DFT results

HSEsol predicts that LaAcCu2Te4 in C2/m has a calculated E_gap of 0.52 eV.

r²SCAN gives Hf5Re2 in P63/mmc a calculated E_gap of 0.00 eV.

r²SCAN+U gives RbKV2F6 in P63/mmc a calculated E_gap of 2.85 eV.

r²SCAN+rVV10 gives Ca3YSb3 in C2 a calculated E_gap of 0.69 eV.

r²SCAN predicts that ZrIr2Be2 in I4/mmm has a calculated E_gap of 0.00 eV.

r²SCAN+rVV10 gives Cs2HgCl4 in C2221 a calculated E_gap of 3.40 eV.

r²SCAN predicts that CuReO4 in P2/c has a calculated E_gap of 0.22 eV.

HSE predicts that arsenopyrite-type FeAsTe has a calculated E_gap of 1.54 eV.

r²SCAN+U gives ZnNi5O8 in P1 a calculated E_gap of 0.00 eV.

r²SCAN+rVV10 gives 2H-TaS2 in P63/mmc a calculated E_gap of 0.13 eV.

r²SCAN+rVV10 gives γ-SnF2 in P41212 a calculated E_gap of 3.59 eV.

r²SCAN predicts that Fe3Ni4As4 in P4mm has a calculated E_gap of 0.00 eV.

HSE predicts that RbKO in F-43m has a calculated E_gap of 2.81 eV.

HSE gives NaBi(BO3)2 in Pa-3 a calculated E_gap of 3.47 eV.

HSE predicts that Cs2NaGaH6 in Fm-3m has a calculated E_gap of 2.06 eV.

r²SCAN+U predicts that brannerite-type MnV2O6 has a calculated E_gap of 1.28 eV. In the lab, it shows a band gap of 1.31 eV (powder, diffuse reflectance).